Simulation summary

With DFT (PBEsol), we obtain for hexagonal ZrWC2 (#187) an elastic modulus C13 of 163.5 GPa, an elastic modulus C33 of 627.9 GPa, an elastic modulus C44 of 122.7 GPa, a Poisson's ratio νH in the Hill approximation of 0.277, an aggregate compressional wave velocity VP of 6.876 km/s and a transverse sound velocity vt of the polycrystalline aggregate of 3.821 km/s.
With DFT (PBE), we obtain for the (100) surface of ZrTiO4 (I-4m2) (7.8 Å film) a nearest-neighbor distance averaged over all atoms of 1.920 Å, a vertical distance between the film's topmost and bottommost nuclei of 6.651 Å and a shortest interatomic distance of 1.778 Å.
Calculations on Bi at the Cu position (Bi(Cu)) in tetragonal CuSn3O4 (#99) (1 out of 4) with DFT-LDA (remark: doubtful: the average over energy may be far from the value at the Fermi level itself, and can even change the other way) yield an average DOS within approximately ±0.4 eV of the Fermi level of 0.114 states/eV per atom.
Calculations on tetragonal ordered HfGe0.5Si0.5O4 (#82) with DFT (PBEsol) (remark: doubtful) yield a hole effective mass (harmonic mean over directions) of 1.429 m0.
With GLLB-SC, we obtain for the (11-20) surface of rhombohedral ordered Mg0.5Zn0.5O (#160) (t_film = 6.5 Å) a calculated minimum direct energy gap of 4.817 eV. In experiments on Mg0.5Zn0.5O (alloy, P63mc), the band gap is 4.5 eV (film).
Calculations on the (010) surface of orthorhombic SrTaNO2 (#26) (t_film = 17.2 Å) with DFT (PBE) yield a conduction band minimum below the vacuum level of 4.0 eV.
Calculations on trigonal CsRbSnF6 (#156) with DFT (PBE) (remark: doubtful: it includes the strain energy of another functional's geometry) yield a formation energy from the elements of -2.7 eV per atom.
Calculations on orthorhombic ordered Hf0.75Ti0.25Si0.5Ge0.5 (#69) with DFT (PBEsol) (remark: doubtful: the cell and its end members may not have kept one structure) yield an E_mix (ref. Ti2SiGe and Hf2SiGe, both Pmmm) of 16.75 meV atom⁻¹.
With PBE+D3(BJ), we obtain for a sheet of TiSn4S10 (C2/m) (1 layer) a nearest-neighbor distance averaged over all atoms of 2.533 Å, a vertical height h between the lowest and highest atoms of 3.026 Å, a cell length a of 3.610 Å and a unit-cell edge length b of 31.40 Å.
With r2SCAN+D3(BJ)-ATM, we obtain for Sc at the Mo position (Sc(Mo)) (site 2 of 2) in orthorhombic Mo3VS8 (#44) (1 out of 6) an average DOS within approximately ±0.4 eV of the Fermi level of 0.253 states/eV per atom, a spin polarisation in the vicinity of the Fermi level of 20.38 %, a total spin moment per cell of 1.186 μB and a maximum site-projected spin moment of 0.367 μB.
Calculations on a neutral Cs vacancy (V(Cs)) in orthorhombic CsAuSe (#63) (24-atom supercell, referenced to the pure elements) with DFT (PBE) yield an energy of formation of 2.5 eV.
Calculations on P at the O position (P(O)) (site 4 of 4) in orthorhombic ordered Sn0.75Ge0.25O2 (#47) (1 out of 16) with DFT (PBEsol) yield a calculated gap between the highest occupied and lowest unoccupied levels of 0.000 eV.
Calculations on monoclinic ordered Ga2Se0.5STe1.5 (#8) with PBE+D3 yield an average DOS within approximately ±0.4 eV of the Fermi level of 0.270 states/eV per atom.
Calculations on a neutral In-on-Zn antisite defect (In(Zn)) in rhombohedral InGaZnO4 (#160) (28-atom supercell, referenced to the pure elements) with PBE+D3 (remark: doubtful: it includes the strain energy of another functional's geometry) yield an energy of formation of 1.2 eV.
Calculations on hexagonal BaTaS3 (#194) with r2SCAN meta-GGA (remark: doubtful) yield an average DOS within approximately ±0.4 eV of the Fermi level of 0.233 states/eV per atom.
With PW91, we obtain for In at the Si position (In(Si)) (site 1 of 2) in trigonal ordered Ta0.5Nb0.5SiC2 (#156) (1 out of 8) an average DOS within approximately ±0.4 eV of the Fermi level of 0.349 states/eV per atom.
Calculations on Sb at the Ge position (Sb(Ge)) (next to 1 Ge and 3 Sn) in trigonal SnSi2Ge3 (#156) (1 out of 12) with DFT-LDA (remark: doubtful) yield an average DOS within approximately ±0.4 eV of the Fermi level of 0.158 states/eV per atom.
With PBE+D3(BJ), we obtain for orthorhombic ordered Hf0.5Ti0.5NBr (#25) (remark: doubtful) a low-frequency dielectric constant of 44.
Calculations on B at the Si position (B(Si)) (site 2 of 2) in tetragonal ordered Hf0.5Zr0.5SiO4 (#119) (1 out of 8) with DFT (PBE) (remark: doubtful: it includes the strain energy of another functional's geometry) yield a substitution energy of 3.7 eV.
Calculations on the (100) surface of monoclinic Nb2Mo3 (#12) (t_film = 13.0 Å) with r2SCAN meta-GGA yield a nearest-neighbor distance averaged over all atoms of 2.639 Å, a vertical distance between the film's topmost and bottommost nuclei of 11.33 Å and a shortest interatomic distance of 2.529 Å.
With DFT (PBEsol), we obtain for the (100) surface of TaMoN (P4/nmm) (7.7 Å film) an average DOS within approximately ±0.2 eV of the Fermi level of 0.683 states/eV per atom.
With PBE+D4, we obtain for a 2D sheet of ordered InTe0.5Se0.5 (remark: doubtful) an E_vac − E_VBM of 5.4 eV.
With DFT (PBE), we obtain for P at the Se position (P(Se)) in monoclinic ZrSnS2Se2 (#10) (x_P = 25%) (remark: doubtful) an average DOS within approximately ±0.4 eV of the Fermi level of 0.349 states/eV per atom.
Calculations on the (110) surface of orthorhombic ordered Ba0.5Sr0.5Si2 (#20) (t_film = 20.0 Å) with RPBE (remark: doubtful: it includes the strain energy of another functional's geometry) yield a surface energy of 0.7 J m-2.
Calculations on a neutral Ca vacancy in C15 CaPt2 (Fd-3m) (24-atom cell) with DFT (PBE) yield an average DOS within approximately ±0.4 eV of the Fermi level of 0.535 states/eV per atom.
Calculations on a neutral N vacancy (V(N)) in zinc-blende InN (in the indium-rich limit, using a cell of 32 atoms) with r2SCAN meta-GGA (remark: doubtful: it includes the strain energy of another functional's geometry) yield an energy of formation of 1.5 eV.
With HSEsol, we obtain for beta-AlGaO3 (C2/m) a calculated largest energy gap near the Fermi level of 4.855 eV and a calculated gap between the highest occupied and lowest unoccupied levels of 4.855 eV. Experiment gives AlGaO3 (alloy, R-3c) a band gap of 6.45 eV (film, XPS energy-loss onset).
Calculations on a sheet of 3R-MoS2 (R3m) (5 layers) with PBE+D3(BJ) yield a hole effective mass (harmonic mean over directions) of 0.687 m0.
Calculations on a sheet of Ge4SeS3 with HSE06 hybrid DFT (remark: doubtful: it includes the strain energy of another functional's geometry) yield an enthalpy of mixing from the two-dimensional end members GeSe and GeS of the same structure type of 7.421 meV atom⁻¹.
Calculations on Ga at the Si position (Ga(Si)) in A15 Cr3Si (1 out of 8) with r2SCAN+rVV10 yield a substitution energy of 1.2 eV.
Calculations on a 2D sheet of WSeS with LAK (remark: doubtful) yield a conduction band minimum below the vacuum level of 3.4 eV.
With DFT-LDA, we obtain for oP10-FeB4 (remark: doubtful) an average DOS within approximately ±0.4 eV of the Fermi level of 0.312 states/eV per atom.